Calculated properties

Co3ZnF8 (P2/m), -1.5% uniaxial strain along [010] | PET-OMat-S (machine-learned potential) | atomic volume 12.1 Å^3/atom
ReSSe (R3m, no. 160) | DFT (LDA) | atomic volume 17.7 Å^3/atom
Cd4S2SeTe (Pm), at 1.5 GPa | Stillinger-Weber (force field) | atomic volume 26.9 Å^3/atom
I2MgO2Si (Pmm2, no. 25) | PBE+D3(BJ) | atomic volume 19.0 Å^3/atom
Ba2Hf4O12PbSr (I4/mmm, no. 139) | DFT-r2SCAN | atomic volume 14.2 Å^3/atom
MoW (Cmmm) | DFT-r2SCAN | atomic volume 15.8 Å^3/atom
AlH3 (R-3c, no. 167), +2% uniaxial strain parallel to [0001] | DFT-PBEsol | atomic volume 8.0 Å^3/atom; vs observed: unstrained AlH3 (Pnnm): volume 9.52 Å³/atom (293 K, diffraction)
sulvanite Cu3NbS4, +2% uniaxial strain parallel to [001] | DFT (LDA) | atomic volume 19.7 Å^3/atom; vs observed: unstrained Cu3NbS4 (P-43m): volume 20.80 Å³/atom (294 K, diffraction)
B2NSb (R3m, no. 160) | TPSS | atomic volume 12.2 Å^3/atom
GeSi2 (C2/m, no. 12), +1.2% uniaxial strain parallel to [100] | DFT-PBEsol | atomic volume 21.1 Å^3/atom
In2O (Pn-3m, no. 224) | PET-OMAD-S (machine-learned potential) | atomic volume 21.4 Å^3/atom
Co2Cs2F8Sr (R-3m, no. 166) | PBE+U | atomic volume 20.0 Å^3/atom
O3TiZn (Pna21, no. 33), +3% isotropic strain within the (001) plane | PET-OMat-S+D3(BJ) (machine-learned potential) | atomic volume 10.5 Å^3/atom
BiInNi2O6 (R3, no. 146) | DFT-r2SCAN | atomic volume 10.8 Å^3/atom
HfN3VZr (P3m1, no. 156), -0.8% isotropic strain within the (0001) plane | PET-OMat-S (machine-learned potential) | atomic volume 10.9 Å^3/atom
BaO6PbSn2 (Amm2, no. 38) | PET-OMat-S (machine-learned potential) | atomic volume 14.5 Å^3/atom
Al2O6PbTi (R32, no. 155) | SevenNet-l3i5 (machine-learned potential) | atomic volume 10.5 Å^3/atom
Gd12Ni6Pb (Im-3, no. 204) | PBE+U | atomic volume 25.4 Å^3/atom
pyrophanite (MnO3Ti) (R-3, no. 148) | rigid-ion Morse (force field) | atomic volume 11.2 Å^3/atom; vs observed: volume 10.89 Å³/atom (diffraction)
GaIn2N2Sb (P3m1, no. 156) | DFT-PBEsol | atomic volume 18.4 Å^3/atom
AsGaInN (R3m, no. 160), external pressure of 8 GPa | DFT-PBE | atomic volume 18.1 Å^3/atom
ordered HgS0.5Te0.25Se0.25 (P-4m2, no. 115), +2.4% isotropic strain within the (110) plane | DFT-PBEsol | atomic volume 28.8 Å^3/atom
Ge2SiTa (P-4m2, no. 115) | DFT (LDA) (remark: doubtful: the cell isn't fully relaxed) | atomic volume 22.5 Å^3/atom
TiNbSi4 (F222) | SevenNet-l3i5 (machine-learned potential) | atomic volume 14.5 Å^3/atom
Co3Ge4Ni4 (P3m1, no. 156), +0.5% isotropic strain within the (11-20) plane | PET-OMat-S (machine-learned potential) | atomic volume 12.4 Å^3/atom
L21 Mn2SiV | BLYP | atomic volume 11.8 Å^3/atom
aktashite (As4Cu6Hg3S12), +1.5% uniaxial strain parallel to [0001] | DFT-PBE | atomic volume 21.4 Å^3/atom; vs observed: unstrained As4Cu6Hg3S12 (R3): volume 20.31 Å³/atom (diffraction)
ordered TaW0.5Mo0.5S4 (Pmm2, no. 25), +0.8% uniaxial strain parallel to [100] | PBE+D3(BJ) | atomic volume 18.2 Å^3/atom
Ba3Hf2O9Zr (P4/mmm, no. 123) | DFT-r2SCAN | atomic volume 14.6 Å^3/atom
MoO3S6W2 (Cmmm, no. 65) | DFT-PBEsol | atomic volume 22.6 Å^3/atom
Al3AsSb2 (P3m1) | DFT-PBEsol | atomic volume 27.0 Å^3/atom
C5Si3Ti2 (R3m, no. 160) | PET-MAD-S 1.6 (machine-learned potential) | atomic volume 11.4 Å^3/atom